Computed values

## (010)-oriented CoFe surface (Cmmm), film thickness 16.0 Å
RPBE results
calculated band gap: 0.0 eV
lab value: bulk CoFe (phase not stated): band gap 0 eV (metallic, no gap)

## Ta6SnPb (Pm-3), neutral vacancy on the Sn sublattice, supercell size: 32 atoms, reference: pure elements
GGA-PBE results
remark: doubtful: it includes the strain energy of another functional's geometry
formation energy: 3.9 eV

## La2ScAlO6 (R-3)
GGA-PBE results
remark: doubtful
hole mass (harmonic mean over directions): 1.028 m_e

## Mg3ZnO4 (Pm-3m), S-for-O substitution (next to 6 Mg), 1 out of 16
GGA-PBE results
substitution energy: 4.5 eV

## C15 MgZn2 (Fd-3m)
GGA-PBEsol results
remark: doubtful: the k-mesh, or the interpolation on it, may be too coarse
density of states within about 0.4 eV of the Fermi level: 0.296 states/eV per atom

## W12TaMo (P-1)
r²SCAN results
density: 18.40 g/cm³
mean distance to the nearest neighbour: 2.736 Å
lattice constant a: 5.263 Å
lattice constant b: 5.263 Å
lattice constant c: 9.409 Å
mean distance from Mo to its 8 nearest neighbours: 2.748 Å

## NbC (I4/mmm), Ti substituting for Nb, under -0.8% of biaxial strain in the (001) plane, 1 in 16
GGA-PBEsol results
substitution energy: -0.7 eV

## (11-20)-oriented GaAlO3 surface (R-3), film thickness 7.3 Å
HSE06@PBE results
calculated band gap: 4.1 eV
lab value: GaAlO3 (alloy, R-3c): band gap 6.45 eV (film, XPS energy-loss onset)

## (110)-oriented chalcopyrite InGaP2 surface (I-42d), film thickness 6.0 Å
GGA-PBEsol results
ionization energy: 5.3 eV

## (100)-oriented SrCuNiAs2 surface (I-4m2), film thickness 8.3 Å
GGA-PBEsol results
calculated band gap: 0.0 eV

## BN (Fmm2), neutral B vacancy, under +0.75% of biaxial strain in the (010) plane, 24-atom cell
rev-vdW-DF2 results
mean outward shift of the defect site's first shell of neighbours: 0.098 Å
largest shift of a host atom: 0.109 Å

## Ta3VZr4C4N4 (P3m1)
SevenNet-l3i5 (machine-learned potential) results
formation energy: -0.7 eV/atom

## MoRu2Al (Fm-3m), (110) surface, 4.3 Å film
GGA-PBEsol results
mean distance to the nearest neighbour: 2.473 Å
distance between the film's outermost nuclei: 2.511 Å
shortest distance between two atoms: 2.414 Å

## (100)-oriented HfThSi2O8 surface (I-4m2), film thickness 3.4 Å
GGA-PBEsol results
surface energy: 0.9 J/m2

## (11-20)-oriented Li5Al4 surface (P-3m1), film thickness 8.9 Å
r²SCAN results
remark: doubtful: it includes the strain energy of another functional's geometry
surface energy: 0.9 J/m2

## (100)-oriented Mg5ZnO6 surface (C2/m), film thickness 12.8 Å
DFT-LDA results
ionization energy: 5.3 eV

## Li6AsPO8 (Pm)
PBE+D3(BJ) results
remark: doubtful: it includes the strain energy of another functional's geometry
energy of mixing from Li3PO4 and Li3AsO4 in the Pmn21 structure: 2.131 meV/atom

## (010)-oriented In2GaAl3P3As3 surface (Cm), film thickness 18.2 Å
GGA-PBEsol results
ionization energy: 5.2 eV

## AsPS3 (P2_1/c)
PET-OMat-S+D3(BJ) (machine-learned potential) results
shear modulus (Hill average): 16.22 GPa
Young's modulus (Hill average): 38.44 GPa

## (100)-oriented NbTiO4 surface (I-4m2), film thickness 5.9 Å
GGA-PBEsol results
net magnetic moment: 0.0 μB/atom

## (11-20)-oriented GeSi3 surface (R3m), 3.9 Å thick hydrogen-passivated film
GGA-PBEsol results
electron affinity: 3.0 eV

## (11-20)-oriented CaCuP surface (P6_3/mmc), film thickness 4.0 Å
r²SCAN results
mean distance to the nearest neighbour: 2.402 Å
distance between the film's outermost nuclei: 1.853 Å
shortest distance between two atoms: 2.204 Å

## InGa2Al3P2N4 (Cm)
GGA-PBEsol results
mean distance from P to its 4 nearest neighbours: 2.289 Å
mean distance from N to its 4 nearest neighbours: 2.030 Å

## 1T-vanadium ditelluride, atomically thin sheet, layer number N = 1
DFT-LDA results
work function: 4.7 eV
lab value: VTe2 (P-3m1): work function 4.7 eV (film, 1 layer, (001) face, 300 K, synchrotron photoemission)